Computed values

tin antimonide (P4/mmm, tetragonal), ε_[110] = +1.5%, uniaxial
functional: PET-OMAD-S (machine-learned potential)
volume: 28.3 A^3/atom
measured: unstrained SnSb (Fm-3m): volume = 28.79 Å³/atom (diffraction)

defect chalcopyrite cadmium indium telluride
functional: SevenNet-l3i5 (machine-learned potential)
volume: 37.4 A^3/atom
measured: volume = 34.10 Å³/atom (diffraction)

TaNbP2 (Imm2), +0.5% uniaxial strain along [100]
functional: GGA-PBEsol
volume: 15.5 A^3/atom

intermetallic SrAl4 (I4/mmm, tetragonal), ε_[001] = +1.5%, uniaxial
functional: PET-MAD-S 1.6 (machine-learned potential)
volume: 22.3 A^3/atom

indium gallium telluride InGaTe2 (R3m, rhombohedral)
functional: PBE+D3(BJ)
volume: 32.5 A^3/atom

CaPbTi2O6 (Pmm2)
functional: CHGNet 0.3.0 (machine-learned potential)
remark: doubtful: it relaxed to a cell whose proportions differ from the given one's by over 8%
volume: 13.7 A^3/atom

Cs2ClBr (C2/m), -0.8% biaxial strain in the (001) plane
functional: GGA-PBE
volume: 46.9 A^3/atom

Al3PAs2 (I-4m2)
functional: MACE-MPA-0 (machine-learned potential)
volume: 22.4 A^3/atom